Simulation summary

Task: estimate the LDA result for Sn₄Hf₃GeN₈ (No. 6) (-0.5% biaxial strain in the (100) plane).
Answer: longest distance from Sn to its first shell of neighbours 2.261 Å and strain normal to the (100) plane 0.425 %

Q: What does r²SCAN give for rock salt hafnium nitride (-1.5% biaxial strain in the (001) plane)?
A: The volume is 11.2 Å³ per atom.
Measurements on unstrained HfN (Fm-3m) find a volume of 11.53 Å³/atom (diffraction).

Q: What does GGA-PBE give for V₂CN (No. 164) (spins ferromagnetic) (remark: doubtful: it includes the strain energy of another functional's geometry)?
A: The formation energy is -0.60 eV per atom.

Task: estimate the r²SCAN result for Rb₂Zr₂O₅ (No. 123).
Answer: calculated band gap 2.26 eV

Task: estimate the GGA-PBE result for AlSn (No. 156).
Answer: calculated band gap 0.00 eV

Task: estimate the r²SCAN result for Co₄PtSi₁₀ (No. 12).
Answer: formation energy -0.43 eV per atom

Q: What does HSE06@PBE give for a sheet of In2GaTe3 (on the lattice of In2GaSe3)?
A: The ionization energy is 4.94 eV.

Task: estimate the MACE-MPA-0 (machine-learned potential) result for Ba₃HfTi₂O₉ (No. 65) (+2% uniaxial strain along [100]).
Answer: volume 13.8 Å³ per atom

Q: What does SevenNet-l3i5 (machine-learned potential) give for ZrNi3 (Pm-3m)?
A: The volume is 13.2 Å³ per atom.
Experimentally, ZrNi3 (P63/mmc) has a volume of 13.27 Å³/atom (diffraction).

Q: What does MACE-MPA-0+D3(BJ) (machine-learned potential) give for stishovite (SiO2) (P42/mnm)?
A: The volume is 8.0 Å³ per atom.
Experimentally, it has a volume of 7.76 Å³/atom (diffraction).

Q: What does PET-MAD-S 1.6 (machine-learned potential) give for ordered AlAs₀.₅Sb₀.₅ (No. 160) (-2% uniaxial strain along [11-20])?
A: The energy relative to the unstrained cell is 2.820 meV/atom and the uniaxial stress, positive in tension is -1.701 GPa.

Task: estimate the GGA-PBE result for PrCr₄C₄ (No. 86).
Answer: formation energy 0.02 eV per atom

Q: What does PBE+U give for EuCu₃Si₇ (No. 167)?
A: The formation energy is 0.05 eV per atom.

Task: estimate the HSE06 result for trigonal Cs3Sb2Br9 (P-3m1) (+2% uniaxial strain along [1-100], other dimensions held).
Answer: calculated smallest direct gap 2.623 eV
When unstrained Cs3Sb2Br9 (trigonal, P-3m1) is measured, the band gap is 2.36 eV.

Q: What does GGA-PBE give for ordered CuGa₀.₅Al₀.₅O₂ (No. 164)?
A: The electron effective mass is 0.53 electron masses.

Q: What does GW (G₀W₀@PBE) give for ordered Ga₀.₇₅Al₀.₂₅As (No. 38) (at 8 GPa)?
A: The calculated smallest direct gap is 1.758 eV.
As measured, Ga0.75Al0.25As (alloy, F-43m) has a band gap of 1.81 eV (film, 300 K, direct, reflectivity).

Task: estimate the GGA-PBE result for TiW₃Al₂C₂ (No. 164) (P-3m1 order with 0% unlike pairs).
Answer: density of states within about 0.4 eV of the Fermi level 0.486 states/eV per atom

Task: estimate the GGA-PBEsol result for CoRuAl₂ (No. 123) (-1.5% uniaxial strain along [001]).
Answer: volume 12.2 Å³ per atom

Q: What does r²SCAN give for α-titanium (No. 194) (+1% uniaxial strain along [1-100]) (remark: doubtful)?
A: The mean Fermi velocity is 2.945 10⁵ m/s.

Q: What does GGA-PBE give for TiWNi4 (F-43m)?
A: The formation energy is -0.13 eV per atom.

Q: What does GGA-PBEsol give for Re4SeTe7 (P3m1)?
A: The magnetic moment is 0.01 μB per atom.

Task: estimate the optB88-vdW result for K₄ZnBiAs (No. 160) (+0.5% biaxial strain in the (10-10) plane).
Answer: calculated smallest direct gap 0.446 eV

Q: What does HSE06 give for ScBiAl2O6 (R3) (on the lattice of ScInAl2O6)?
A: The calculated smallest direct gap is 4.479 eV.

Q: What does PBE+D3(BJ) give for tungsten triselenide (No. 130) (-1.5% biaxial strain in the (001) plane, other dimensions held)?
A: The energy relative to the unstrained cell is 7.016 meV/atom and the mean in-plane stress, positive in tension is -2.624 GPa.